## CN2Nb2Ta (P3m1, #156)
r²SCAN results
calculated band gap E_g: 0.00 eV

## Hf2TaC2N (P-3m1)
WC results
N(E) within ~0.2 eV of E_F: 0.249 states/eV per atom

## COVW (R3m, #160)
GGA-PBEsol results
lowest Γ-point phonon frequency excluding acoustic modes (imaginary reported as negative): 186.4 cm⁻¹

## N2TiZr (R-3m, #166)
PET-MAD-S 1.6 (machine-learned potential) results
enthalpy of formation: -1.93 eV atom⁻¹

## Al2PSb (P3m1, #156), at 1 GPa
GGA-PBE results
remark: doubtful: the gap is so narrow that the bands may be inverted
harmonic mean of the directional hole effective masses: 0.268 mₑ

## L12 Ir3Zr, +3% biaxial strain in the (001) plane, other dimensions held
revPBE results
N(E) within ~0.2 eV of E_F: 0.795 states/eV per atom
average band velocity magnitude at E_F: 4.619 10⁵ m/s
elastic strain energy: 50.32 meV per atom
avg. in-plane stress (+ = tension): 15.26 GPa

## carobbiite (FK)
GGA-PBE results
bulk modulus K: 30 GPa
experiment: bulk modulus = 32.3 GPa (single crystal, from single-crystal elastic constants)

## AlIn3 (Pm-3m)
GGA-PBE results
N(E) within ~0.4 eV of E_F: 0.486 states/eV per atom

## CTaW (P3m1, #156)
PET-OMAD-S (machine-learned potential) results
lowest Γ-point phonon frequency excluding acoustic modes (imaginary reported as negative): 114.7 cm⁻¹

## zincblende AsGa (F-43m, #216)
PBE+D4 results
average volume per atom: 22.7 A^3/atom
experiment: volume = 22.59 Å³/atom (diffraction)

## GeHfN2 (R3m, #160)
PET-OMat-S (machine-learned potential) results
remark: doubtful: it relaxed to a cell whose proportions differ from the given one's by over 8%
bulk modulus K: 134 GPa

## Li2N2Zr (P-3m1, #164), +2% uniaxial strain along [11-20]
PET-OMat-S (machine-learned potential) results
orientation-averaged phonon thermal conductivity at 300 K: 8.278 W/(m·K)
κ_ph(300 K) perpendicular to the c axis: 9.906 W/(m·K)
lattice thermal conductivity κ_L along c at 300 K: 5.021 W/(m·K)
average lattice thermal conductivity of the isotopically pure crystal at 300 K: 8.440 W/(m·K)

## Sn2GeSi (P-4m2), +1% uniaxial strain along [001]
r²SCAN results
average volume per atom: 28.0 A^3/atom

## AlB2-type TiB2 (P6/mmm), -2.4% uniaxial strain along [1-100]
GGA-PBEsol results
average Poisson strain: 0.361 %

## GeSn (P-3m1, #164)
r²SCAN results
calculated density: 5.476 g cm⁻³
avg. NN distance r_NN: 2.626 Å
length of lattice vector a: 4.312 Å
cell parameter along the c axis: 7.208 Å
mean bond length between the Sn site and its 4 nearest neighbours: 2.726 Å

## GeSSe (P3m1)
PET-OMat-S+D3(BJ) (machine-learned potential) results
Hill-averaged shear modulus G_H: 16.98 GPa
E_VRH: 44.05 GPa
elastic stiffness coefficient c11: 113.5 GPa
elastic stiffness coefficient c12: 44.69 GPa
elastic stiffness coefficient c13: 16.50 GPa
elastic stiffness coefficient c33: 28.69 GPa

## W2AlN (P63/mmc)
r²SCAN results
remark: without LO-TO splitting
highest Γ-point phonon frequency: 602 cm⁻¹

## Pt2Si (I4/mmm), +3.38% shear strain between [100] and [001]
GGA-PBEsol results
calculated band gap E_g: 0.00 eV

## MgZnSSe (P3m1)
PET-MAD-S 1.6+D3(BJ) (machine-learned potential) results
orientation-averaged phonon thermal conductivity at 300 K: 13.49 W/(m·K)
κ_ph(300 K) perpendicular to the c axis: 13.99 W/(m·K)
lattice thermal conductivity κ_L along c at 300 K: 12.49 W/(m·K)
average lattice thermal conductivity of the isotopically pure crystal at 300 K: 14.45 W/(m·K)

## δ-AuSn, +1% biaxial strain in the (11-20) plane
GGA-PBEsol results
out-of-plane strain normal to (11-20): -1.529 %

## rock-salt RbI (Fm-3m)
GGA-PBEsol results
Hill-averaged shear modulus G_H: 5.27 GPa
E_VRH: 13.64 GPa
elastic stiffness coefficient c11: 27.36 GPa
elastic stiffness coefficient c12: 2.90 GPa
elastic stiffness coefficient c44: 2.75 GPa
Poisson's ratio (Voigt–Reuss–Hill average): 0.294
experiment: shear modulus = 5.03 GPa (NaCl structure, polycrystal, 298 K, Voigt-Reuss-Hill average of single-crystal constants, from single-crystal elastic constants), Young's modulus = 13.04 GPa (NaCl structure, polycrystal, 298 K, Voigt-Reuss-Hill average of single-crystal constants, from single-crystal elastic constants), C11 = 25.85 GPa (rock salt, single crystal), C12 = 3.776 GPa (NaCl type, single crystal, 298 K, adiabatic), C44 = 2.9 GPa (single crystal, 298 K, adiabatic), Poisson's ratio = 0.303 (isotropic average of measured elastic constants)

## MoTa (Cmmm, #65), on the lattice of WMo
GGA-PBEsol results
ρ(300 K): 4.4 μΩ·cm

## wurtzite AlN, at 8 GPa
MEAM (force field) results
lowest Γ-point phonon frequency excluding acoustic modes (imaginary reported as negative): 196.0 cm⁻¹

## hexagonal CdS, +1.5% biaxial strain in the (0001) plane
GGA-PBE results
average volume per atom: 26.4 A^3/atom
experiment: unstrained CdS (P63mc): volume = 25.12 Å³/atom (diffraction)